Calculated properties

We ran PET-MAD-S 1.6+D3(BJ) (machine-learned potential) on In4Se3S [P3m1] and found that its mean atomic volume is 28 Å³ per atom.
We ran GGA-PBEsol on Sn₃TiS₄Se₄ [C2/m, monoclinic] (+1% biaxial strain in the (010) plane) and found that its mean atomic volume is 24 Å³ per atom.
We ran PET-OMat-S (machine-learned potential) on Ga₃AlSb₄ (gallium aluminum antimonide) [R3m, rhombohedral] (+1% uniaxial strain along [0001]) and found that its mean atomic volume is 30 Å³ per atom.
When Cs₄Au₆S₅ (cesium gold sulfide) [P31m, trigonal] is calculated with GGA-PBE, the calculated band gap is 2.3 eV.
When intermetallic FeAg [R-3m, rhombohedral] is calculated with GGA-PBE, the unit-cell edge length a is 2.748 Å, the c-axis length is 13.88 Å, the density is 8.984 g/cm3, the nearest-neighbor distance averaged over all atoms is 2.748 Å, the minimum first-shell coordination distance d_min of Fe is 2.748 Å and the maximum first-shell Fe–neighbour separation r_max is 2.805 Å.
We ran DFT-LDA on intermetallic NiAgCu [I4mm, tetragonal] (at 3 GPa) and found that its near-Fermi-level density of states (DOS, window half-width ≈ 0.2 eV) is 0.635 states/eV per atom and its average v_F is 4.381 10⁵ m/s.
When HfWN2 [P-6m2] is calculated with PET-OMat-S (machine-learned potential), the mean atomic volume is 11 Å³ per atom.
We ran PW91 on intermetallic FeNi [R-3m, rhombohedral] and found that its total magnetic moment per atom is 1.6 Bohr magnetons per atom. As measured, Fe0.5Ni0.5 (alloy, Fm-3m) has a saturation moment per atom of 1.69 μB (experimental value quoted from Swartzendruber et al.).
When intermetallic Gd₃Y₂Zn₂ [P6₃/mmc, hexagonal] is calculated with PBE+U, the unit-cell edge length a is 9.533 Å and the c-axis length is 9.896 Å.
When In₂GaAl₃Sb₆ (indium gallium aluminum antimonide) [Cm, monoclinic] is calculated with PET-MAD-S 1.6 (machine-learned potential) (remark: without LO-TO splitting), the highest-frequency Γ mode without LO–TO splitting is 314 cm⁻¹.
We ran CHGNet 0.3.0 (machine-learned potential) on Al₂PAs [P3m1, trigonal] (+1% biaxial strain in the (0001) plane) and found that its mean atomic volume is 22 Å³ per atom.
When GeSi₂O₆ [C2, monoclinic] (-2% uniaxial strain along [001]) is calculated with PET-OMAD-S (machine-learned potential), the min. optical phonon freq. at Γ (imag. as negative) is 119.6 cm⁻¹.
We ran EAM (force field) on intermetallic CoPtAl₅ [Cm, monoclinic] and found that its bulk modulus B is 107 GPa.
We ran PET-OMAD-S (machine-learned potential) on Tl₃I₂Br [P-6m2, hexagonal] and found that its mean atomic volume is 39 Å³ per atom.
We ran PBE+D3(BJ) on cubic LAO (-1.5% uniaxial strain along [110]) and found that its elastic strain energy is 2.813 meV atom⁻¹ and its uniaxial stress σ (positive in tension) is -5.577 GPa.
We ran GGA-PBE on Zn3Sn2Se2Te3 [I4mm] (at 2 GPa) and found that its near-Fermi-level density of states (DOS, window half-width ≈ 0.2 eV) is 0.256 states/eV per atom.
We ran GGA-PBE on Pb4C3Ge [Cm] and found that its density is 9.194 g/cm3, its nearest-neighbor distance averaged over all atoms is 2.108 Å, its unit-cell edge length a is 12.42 Å, its b is 2.945 Å, its c-axis length is 9.476 Å and its lattice parameter β (conventional cell) is 102.4 degrees.
We ran LDA (VWN) on MoZr₄N₅ (molybdenum zirconium nitride) [C2/m, monoclinic] (on the lattice of HfZr4N5) and found that its near-Fermi-level density of states (DOS, window half-width ≈ 0.2 eV) is 0.461 states/eV per atom.
We ran DFT-LDA on SnGe₂O₆ [C2, monoclinic] (+1% biaxial strain in the (010) plane) (remark: doubtful: it relaxed to a cell whose proportions differ from the given one's by over 8%) and found that its mean atomic volume is 13 Å³ per atom.
When Pb2STe [C2] is calculated with SevenNet-0 (machine-learned potential), the formation energy is -0.5 eV atom⁻¹.
When zinc-blende aluminum nitride is calculated with PBE+D3(BJ), the ⟨ε_∞⟩ is 4.595. As measured, AlN (F-43m) has an electronic permittivity of 4.2 (zinc blende).
We ran GGA-PBE on potassium hexabromoselenate [Fm-3m, cubic] (+2% uniaxial strain along [111]) and found that its elastic strain energy is 0.480 meV atom⁻¹ and its uniaxial stress σ (positive in tension) is 0.305 GPa.
When a 2D sheet of WMoTe₄ (tungsten molybdenum telluride) is calculated with PET-OMat-S (machine-learned potential), the min. optical phonon freq. at Γ (imag. as negative) is 71.92 cm⁻¹.
When Ti2Cd [I4/mmm] (at 1.5 GPa) is calculated with GGA-PBEsol, the mean atomic volume is 17 Å³ per atom. Experimentally, Ti2Cd (I4/mmm) at ambient pressure has a volume of 18.36 Å³/atom (diffraction).